According to PBEsol, ordered AlP0.25As0.75 (Pmm2, no. 25) (remark: without LO-TO splitting) has a highest optical phonon frequency at Γ of 413 cm⁻¹.
According to LDA, InNbS4 (R-3m) has a K0 of 90 GPa.
At the LDA level, the Pd-Ag-Au-In compound Pd3AgAuIn (P3m1, no. 156) (on the lattice of Pd3AgCuIn) shows a theoretical energy band gap of 0.00 eV.
According to revPBE+D3(BJ), the indium gallium aluminum phosphide InGa3Al2P6 (P3m1, no. 156) has a heat of formation of -0.36 eV/atom.
According to optB88-vdW, 1T-CrTe2 has an electronic DOS in a window of about ±0.2 eV centered on the Fermi energy of 0.523 states/eV per atom, a ⟨vF⟩ of 5.067 10⁵ m/s, a spin polarisation of the electronic states near the Fermi level of 41.76 % and a maximum local spin moment of 2.818 μ_B.
According to HSE06@PBE, RbPb2PBr2 (P-6m2) (-1% biaxial strain in the (0001) plane) has a theoretical energy band gap of 0.65 eV.
At the r2SCAN level, ordered GaP0.75As0.25 (I-42m, no. 121) shows a hole effective mass (harmonic mean over directions) of 0.203 m0, a shear modulus (VRH average) of 55.36 GPa, a modulus of elasticity (Hill average) of 136.3 GPa, a C11 of 136.6 GPa and a C12 of 58.17 GPa.
At the LDA level, the rhenium gold chloride ReAu2Cl6 (R-3, no. 148) (remark: not the ground state; doubtful) shows a lowest zone-center optical phonon frequency (negative if imaginary) of 32.63 cm⁻¹.
At the PET-OMat-S (machine-learned potential) level, BCr6SiSn (P-6, no. 174) shows a C44 of 69.48 GPa.
At the r2SCAN level, PbCaZrTiO6 (F-43m) (remark: doubtful: it includes the strain energy of another functional's geometry) shows a heat of formation of -3.04 eV/atom.
At the RPBE level, fcc Co shows a ΘD (elastic) of 485.4 K. Experimentally, Co (Fm-3m) has a Debye temperature of 410 K (cubic).
At the r2SCAN level, the potassium iron bismuth arsenide KFe2BiAs (I4mm, no. 107) (+0.75% biaxial strain in the (100) plane) shows a theoretical energy band gap of 0.00 eV.
According to r2SCAN, ordered Ga0.5Al0.5P (P3m1, no. 156) (+1% uniaxial strain along [1-100]) has an energy relative to the unstrained structure of 0.911 meV per atom and a σ (uniaxial, tension positive) of 1.428 GPa.
According to r2SCAN, AsMn2O8P (Pc, no. 7) has a net magnetization of 0.67 μ_B/atom.
According to PBEsol, Ta2NbC3 (P-3m1) has a K0 of 336 GPa.
At the LDA level, LaCrGe3 (P63/mmc) (-3% biaxial strain in the (0001) plane, other dimensions held) shows an electronic DOS in a window of about ±0.2 eV centered on the Fermi energy of 0.389 states/eV per atom, a spin polarisation of the electronic states near the Fermi level of -54.34 % and a maximum local spin moment of 1.161 μ_B. In experiments on unstrained LaCrGe3 (hexagonal BaNiO3-type, P63/mmc), the ordered moment is 1.25 μB (for Cr).
According to rev-vdW-DF2, ZrSn2S2Se4 (P3m1) has a theoretical density of 5.281 g/cm^3, a mean nearest-neighbour (NN) spacing of 2.679 Å, a unit-cell edge length a of 3.773 Å, a cell parameter along the c axis of 18.08 Å and an average of the 6 shortest interatomic distances from the Zr site of 2.698 Å.
At the PBE level, the Nb-Ta-Ir-Pt compound NbTa5IrPt (Pmm2, no. 25) (+2% biaxial strain in the (100) plane) shows an electronic DOS in a window of about ±0.2 eV centered on the Fermi energy of 0.748 states/eV per atom, an energy relative to the unstrained structure of 20.37 meV per atom and a mean biaxial stress (tension positive) of 9.224 GPa.
According to PBEsol, the tungsten nitride WN2 (P-6m2, no. 187) (-1% uniaxial strain along [1-100]) has an energy relative to the unstrained structure of 1.575 meV per atom and a σ (uniaxial, tension positive) of -5.428 GPa.
According to PBE, Cl4Hf2SSe (P4/mmm, no. 123) has a theoretical density of 3.975 g/cm^3, a mean nearest-neighbour (NN) spacing of 2.498 Å, a unit-cell edge length a of 5.063 Å, a cell parameter along the c axis of 19.88 Å and an average of the 2 shortest interatomic distances from the Cl site of 2.531 Å.
According to r2SCAN+rVV10, ReB (Cmcm) has an electronic DOS in a window of about ±0.2 eV centered on the Fermi energy of 0.445 states/eV per atom and a ⟨vF⟩ of 6.181 10⁵ m/s.
At the PBEsol level, Ge2Si (Imm2, no. 44) shows a shear modulus (VRH average) of 53.83 GPa and a modulus of elasticity (Hill average) of 131.2 GPa.
According to PBEsol, wurtzite SiGe (P63mc) has an atomic volume of 21.2 A^3/atom.
At the LDA level, CsCl-type LaZn (Pm-3m, no. 221) (-3% biaxial strain in the (111) plane) (remark: without LO-TO splitting) shows a highest optical phonon frequency at Γ of 138 cm⁻¹.